{"formula": "Zn2MoO7Se", "sg": "P21", "xc": "DFT-HSE06", "a-axis length [Å]": 5.148, "b [Å]": 8.523, "lattice constant c [Å]": 7.344, "β [degrees]": 99.25}
{"formula": "Mg2EuSb2", "sg": "P-3m1", "xc": "r2SCANh", "m_spin(Eu) [μ_B]": 6.96}
{"formula": "CuSCN", "sg": "Pbca", "measured": "CuSCN (phase not stated): band gap 3.4 eV (p-type)", "xc": "DFT-r2SCAN", "theoretical band gap [eV]": 2.60}
{"formula": "antifluorite K2S", "measured": "volume 33.65 Å³/atom (diffraction)", "xc": "PET-MAD (a learned potential that was trained on r2SCAN), at its own relaxed structure and not DFT's", "volume per atom [A^3/atom]": 33.6}
{"formula": "AuAgTe4", "sg": "P2/c", "measured": "bulk modulus 41.1 GPa (low-pressure monoclinic P2/c, single crystal, 300 K, high-pressure XRD)", "xc": "DFT-PBEsol", "incompressibility [GPa]": 39}
{"formula": "Mn2CaO4 marokite", "xc": "revTPSS", "theoretical band gap [eV]": 1.58}
{"formula": "ilmenite FeTiO3", "sg": "R-3", "xc": "PBE+D3", "total magnetic moment per atom [μB per atom]": 0.80}
{"formula": "Hf3Ge2", "sg": "P4/mbm", "xc": "PBE+D3", "E_f [eV atom⁻¹]": -0.77}
{"formula": "In2Zn2S5", "sg": "R3m", "measured": "band gap 2.65 eV (IIIa, 77 K, direct, E perpendicular to c, reflection)", "xc": "PBE0", "theoretical band gap [eV]": 1.42}
{"formula": "Cr2Sr3O8", "sg": "R-3m", "measured": "a = 5.572, c = 20.172 Å (trigonal R-3m, 300 K, powder XRD)", "xc": "revPBE", "a-axis length [Å]": 5.706, "lattice constant c [Å]": 20.414}
{"formula": "C14 ScFe2", "sg": "P63/mmc", "xc": "rev-vdW-DF2", "E_f [eV atom⁻¹]": -0.29}
{"formula": "Ag", "sg": "Fm-3m", "measured": "volume 17.05 Å³/atom (293 K, diffraction)", "xc": "optB86b-vdW", "volume per atom [A^3/atom]": 17.2}
{"formula": "CrOCl", "sg": "Pmmn", "measured": "band gap 2.8 eV", "xc": "DFT-PBE", "theoretical smallest direct band-gap energy E_g,dir [eV]": 1.28}
{"formula": "tiemannite (HgSe)", "measured": "shear modulus 14.8 GPa (isotropic average of measured elastic constants), Poisson's ratio 0.361 (isotropic average of measured elastic constants), C11 69 GPa (0 K, 10 MHz ultrasonic pulse-echo), C12 43.1 GPa (at 300 K, by pulse-echo sound-velocity measurements)", "xc": "AM05", "isotropic modulus of rigidity [GPa]": 15.6, "isotropic modulus of elasticity E [GPa]": 42.1, "isotropic Poisson's ratio": 0.354, "second-order elastic constant C11 [GPa]": 59.3, "second-order elastic constant C12 [GPa]": 42.8, "second-order elastic constant C13 [GPa]": 42.8}
{"formula": "MnWO4", "sg": "P2/c", "measured": "formation enthalpy -315.52 kcal/mol (298 K, derived using literature thermochemical data, hydrogen reduction equilibrium)", "xc": "DFT-r2SCAN", "E_f [eV atom⁻¹]": -2.30}
{"formula": "zircon-type ZrSiO4", "measured": "volume 10.91 Å³/atom (diffraction)", "xc": "optB86b-vdW", "volume per atom [A^3/atom]": 11.0}
{"formula": "CuSe3Br", "sg": "Pmna", "measured": "volume 24.80 Å³/atom (diffraction)", "xc": "LAK", "volume per atom [A^3/atom]": 27.9}
{"formula": "rock-salt KBr", "case": "lattice parameters and atomic positions from r2SCAN+rVV10", "measured": "band gap 7.3 eV (threshold of recombination-luminescence excitation)", "xc": "DD-RSH-CAM with spin-orbit coupling", "theoretical band gap [eV]": 7.72}
{"formula": "rock-salt SrSe", "sg": "Fm-3m", "measured": "formation enthalpy -385.8 kJ/mol (298 K)", "xc": "DFT (LDA)", "E_f [eV atom⁻¹]": -2.13}
{"formula": "Heusler GaTiCo2", "xc": "DFT-PBEsol", "m_spin(Co) [μ_B]": 0.58}
{"formula": "wolframite-type MoMnO4", "xc": "B3LYP", "theoretical smallest direct band-gap energy E_g,dir [eV]": 3.13}
{"formula": "ZnHo2BaO5", "sg": "Pnma", "xc": "HSE06+D3", "E_f [eV atom⁻¹]": -3.14}
{"formula": "CsCl-type CsI", "sg": "Pm-3m", "measured": "shear modulus 7.1 GPa (cubic, polycrystal, 293 K), Young's modulus 18 GPa, Poisson's ratio 0.27 (cubic, polycrystal, 293 K), C11 27.37 GPa (single crystal, 4.2 K), C12 6.59 GPa (CsCl type, single crystal, 286 K)", "xc": "DFT-r2SCAN", "isotropic modulus of rigidity [GPa]": 7.45, "isotropic modulus of elasticity E [GPa]": 18.6, "isotropic Poisson's ratio": 0.246, "second-order elastic constant C11 [GPa]": 24.2, "second-order elastic constant C12 [GPa]": 6.2, "second-order elastic constant C13 [GPa]": 6.2}
{"formula": "Ni2MnIn", "sg": "Fm-3m", "measured": "a = 6.068 Å", "xc": "HSEsol", "a-axis length [Å]": 6.041}
{"formula": "In4Ba5Te4S7", "sg": "Imm2", "measured": "volume 31.43 Å³/atom (293 K, diffraction)", "xc": "r2SCANh", "volume per atom [A^3/atom]": 32.2}
{"formula": "PbSiO3", "sg": "P2/c", "xc": "HSEsol", "theoretical smallest direct band-gap energy E_g,dir [eV]": 4.20}
{"formula": "VDyO4", "sg": "I41/amd", "measured": "a = 7.143, c = 6.313 Å (zircon)", "xc": "revPBE+D3", "a-axis length [Å]": 7.142, "lattice constant c [Å]": 6.297}
{"formula": "AlAs", "measured": "highest zone-centre phonon 363 cm⁻¹ (zinc blende, Raman)", "xc": "BEEF-vdW", "remark": "without LO-TO splitting", "highest optical phonon frequency at Γ [cm-1]": 346}
{"formula": "alpha-Sn", "measured": "bulk modulus 42.6 GPa (α (diamond cubic))", "xc": "DFT-PBEsol", "incompressibility [GPa]": 42}
{"formula": "Ga2CaO4", "sg": "Pna21", "xc": "DFT-r2SCAN", "E_f [eV atom⁻¹]": -2.46}
{"formula": "AgTlTe2", "sg": "I-4m2", "measured": "a = 3.92, c = 15.22 Å (298 K)", "xc": "r2SCAN+D3", "a-axis length [Å]": 3.517, "lattice constant c [Å]": 18.796}
{"formula": "Cs2HgSn3Se8", "sg": "P212121", "measured": "a = 7.92, b = 12.666, c = 18.538 Å (293 K, diffraction, on the paper's own axes)", "xc": "HSEsol", "a-axis length [Å]": 7.967, "b [Å]": 12.799, "lattice constant c [Å]": 18.494}